DFT results

compound	space group	system	functional	remark	volume per atom [Å³/atom]	experiment
Nb4Ni4SiGe3	I4mm	+0.75% [110] uniaxial strain	HSE06 hybrid DFT	-	14.0	-
La2ZnGa	Pmm2	-	r2SCAN+rVV10	-	25.2	-
Cs2KAsF6	Fm-3m	-	DFT (PBEsol)	-	19.5	-
orthorhombic Ga2Se3	Imm2	-	DFT (PBEsol)	-	24.3	Ga2Se3 (Cc): volume = 24.56 Å³/atom (diffraction)
Zr3Ti3CuSe2	P-62m	-	DFT (PBEsol)	-	17.0	-
Cd3Zn2Te5	R3m	-	Stillinger-Weber (force field)	-	31.6	-
Pt2CuGa	Pmmm	-	WC	-	14.0	-
Al2Y	I4/mmm	-	optB88-vdW	-	21.6	-
YMn2Pb2	I4/mmm	-	BEEF-vdW	not the ground state	24.6	-
Sr3InO	Pm-3m	ε_biax = +1% in the (001) plane	HSE03	-	28.5	-
Ba2SH2	I4/mmm	-	SCAN	-	22.8	-
Mg2AsP7	P1	ε_biax = +1% in the (001) plane	DFT-LDA	-	19.8	-
RbMgTlF4	I4mm	-	SevenNet-l3i5 (machine-learned potential)	-	17.2	-
Mg3Zn4S5Se2	R3m	-	DFT (PBEsol)	-	21.5	-
CaRhSi5	P4/mmm	-	SevenNet-l3i5 (machine-learned potential)	-	16.9	-
MnP-type PdSi	Pnma	-2% biaxial strain in the (001) plane	r2SCAN+SOC	-	14.5	unstrained PdSi (Pnma): volume = 14.51 Å³/atom (diffraction)
KSrSCl	R3m	-	DFT (PBEsol)	-	29.2	-
TeSe2	C2	-1.6% [010] uniaxial strain	optPBE-vdW	doubtful: it relaxed to a cell whose proportions differ from the given one's by over 8%	29.7	-
yttrium pentaphosphide	P21/m	-0.8% [010] uniaxial strain	HSE06 hybrid DFT	-	20.1	-
LiRuPdIn	F-43m	-	WC	-	15.2	-
NaBC	P63/mmc	-	DFT-LDA	-	9.1	-
MgHg2ZnTe4	R3m	-	optB88-vdW	-	34.0	-
MgHg3O4	P-4m2	-	PET-OMAD-S (machine-learned potential)	-	15.8	-
Mg3PCl3	Pm	-	DFT (PBEsol)	-	27.2	-